DFT results

Task: estimate the HSE06@PBE result for Cd2ZnTe3 in P3m1.
Answer: theoretical band gap 1.32 eV

Q: What does DFT-LDA give for As5Ga3In2 in C2 (remark: doubtful: the gap is so narrow that the bands may be crossed or inverted)?
A: The theoretical band gap is 0.07 eV.
In the lab, Ga0.6In0.4As (alloy, F-43m) shows a band gap of 0.9 eV (polycrystal, direct, n-type, extrapolated to 0 K, optical absorption).

Q: What does HSE06@PBE give for α-aluminum oxide in R-3c?
A: The theoretical band gap is 7.69 eV.
Experimentally, Al2O3 (R-3c) has a band gap of 8.8 eV (α, direct).

Q: What does HSE06@PBE give for the (010) facet of GeN4Si2 in P21/m (7.4 Å film)?
A: The theoretical band gap is 2.25 eV.

Task: estimate the r2SCAN meta-GGA result for the (11-20) facet of wurtzite magnesium telluride in P63mc (13.8 Å film).
Answer: theoretical band gap 3.28 eV
Experimentally, bulk MgTe (β, wurtzite, P63mc) has a band gap of 3.49 eV (direct).

Q: What does GLLB-SC give for ordered chalcopyrite zinc tin phosphide?
A: The theoretical band gap is 1.68 eV.
Experiment gives it a band gap of 1.45 eV (chalcopyrite).

Task: estimate the DFT (PBEsol) result for the (010) surface of HfTiC in Cmmm (7.6 Å film).
Answer: theoretical band gap 0.00 eV

Q: What does RPBE give for Ag6AsPS6 in R3?
A: The theoretical band gap is 1.08 eV.

Q: What does DFT (PBE) give for AuCo2NiSn4 in P2/m?
A: The theoretical band gap is 0.00 eV.

Task: estimate the DFT (PBEsol) result for FeCo5 in Cm.
Answer: theoretical band gap 0.00 eV

Q: What does HSE03 give for the (10-10) surface of hexagonal-diamond Ge in P63/mmc (13.8 Å film, hydrogen-capped)?
A: The theoretical band gap is 0.93 eV.

Q: What does DFT-LDA give for a nanosheet of In2SeTe in P63mc (2 layers)?
A: The theoretical band gap is 0.68 eV.

Q: What does DFT-LDA give for SSe3SnTi in Cm?
A: The theoretical band gap is 0.00 eV.

Q: What does HSE06@PBE give for the (001) facet of silicon-I (16.3 Å film, hydrogen-capped)?
A: The theoretical band gap is 1.52 eV.
In experiments on bulk Si (cubic, Fd-3m), the band gap is 1.12 eV (298 K).

Task: estimate the HSE06@PBE result for the (010) facet of AlIn2P3 in Cc (3.5 Å film).
Answer: theoretical band gap 2.92 eV

Task: estimate the PBE+D3(BJ) result for the (100) facet of AsLiMg in P4/nmm (5.9 Å film).
Answer: theoretical band gap 0.00 eV

Task: estimate the DFT (PBEsol) result for the (11-20) facet of LaSb2Y in R-3m (4.5 Å film).
Answer: theoretical band gap 0.63 eV

Q: What does HSE06@PBE give for the (110) facet of AsLiSe2 in C2/m (10.8 Å film) (remark: doubtful: the cells may differ in a second way, such as a distortion that only some of them made, so their differences needn't come from the stated change)?
A: The theoretical band gap is 0.66 eV.
In the lab, bulk AsLiSe2 (Cc) shows a band gap of 1.11 eV (powder).

Q: What does RPBE give for a nanosheet of CPbSiTe in R3m (1 layer)?
A: The theoretical band gap is 0.63 eV.

Task: estimate the HSE06@PBE result for a nanosheet of CdI2-type hafnium diselenide (4 layers).
Answer: theoretical band gap 1.12 eV
As measured, bulk HfSe2 (P-3m1) has a band gap of 1.31 eV (20 K, transmittance and thermoreflectance).

Task: estimate the DFT-LDA result for the (11-20) surface of MgAl2N2 in R-3m (7.6 Å film).
Answer: theoretical band gap 0.53 eV

Q: What does revPBE give for Co2MoSi2Ti in Pmn21?
A: The theoretical band gap is 0.00 eV.

Task: estimate the HSE06+D3(BJ) result for a nanosheet of Al2SeTe.
Answer: theoretical band gap 2.18 eV

Q: What does GLLB-SC give for the (0001) facet of digallium triselenide in P6122 (9.6 Å film)?
A: The theoretical band gap is 2.22 eV.
Measurements on bulk Ga2Se3 (β, Cc) find a band gap of 2.04 eV (77 K, indirect, electroabsorption).